* orthorhombic ordered Hf0.25Zr0.75O2 (#25), tantalum dopant on a zirconium site (site 2 of 2), site fraction 1/6: GGA-PBE unit-cell parameter a 3.623 Å, lattice parameter b 7.221 Å, unit-cell edge length c 5.262 Å, doped-site bond distance d_avg, averaged over the 4 nearest neighbours 1.990 Å, ΔV/V (per-atom volumes) -0.310 %
* orthorhombic ordered Hf0.5Ti0.5Ge (#51), zirconium dopant on a hafnium site, 25% Zr substitution: GGA-PBEsol unit-cell parameter a 7.568 Å, lattice parameter b 3.799 Å, unit-cell edge length c 4.716 Å, doped-site bond distance d_avg, averaged over the 12 nearest neighbours 2.916 Å, ΔV/V (per-atom volumes) 0.242 %
* ferroelectric lithium metaniobate (#161): GGA-PBEsol unit-cell parameter a 5.133 Å, unit-cell edge length c 13.81 Å, mass density 4.673 g cm⁻³, average nearest-neighbor distance 1.917 Å, minimum nearest-neighbour distance 1.884 Å; vs measured: a = 5.148, c = 13.863 Å (trigonal, 298 K), density 4.61 g/cm³
* rhombohedral rubidium chloride (#166), selenium dopant on a chlorine site, biaxial ε∥ = +1% on (111), doping level 1/16: GGA-PBE unit-cell parameter a 5.713 Å, unit-cell edge length c 6.922 Å, doped-site bond distance d_avg, averaged over the 8 nearest neighbours 3.551 Å, ΔV/V (per-atom volumes) 0.946 %
* Ca4Bi2O (I4/mmm): r²SCAN unit-cell parameter a 4.744 Å, unit-cell edge length c 16.52 Å, mass density 5.309 g cm⁻³, average nearest-neighbor distance 2.714 Å, minimum nearest-neighbour distance 2.372 Å; vs measured: a = 4.719 Å
* hexagonal NbWSe4 (#187), vanadium dopant on a tungsten site, site fraction 1/4: r2SCAN+rVV10 unit-cell parameter a 3.390 Å, unit-cell edge length c 12.93 Å, doped-site bond distance d_avg, averaged over the 6 nearest neighbours 2.506 Å, ΔV/V (per-atom volumes) 0.035 %
* hexagonal GdPt2Sn (#194), aluminum dopant on a tin site, 12.5% Al substitution: GGA-PBEsol unit-cell parameter a 4.507 Å, unit-cell edge length c 9.012 Å, doped-site bond distance d_avg, averaged over the 6 nearest neighbours 2.620 Å, ΔV/V (per-atom volumes) -0.861 %
* alpha-quartz GeO2 (P3221): r²SCAN unit-cell parameter a 4.989 Å, unit-cell edge length c 5.681 Å, mass density 4.257 g cm⁻³, average nearest-neighbor distance 1.746 Å, minimum nearest-neighbour distance 1.746 Å; vs measured: a = 4.987, c = 5.652 Å (alpha-quartz type, 300 K, diffraction), density 4.228 g/cm³ (hexagonal, α-quartz type)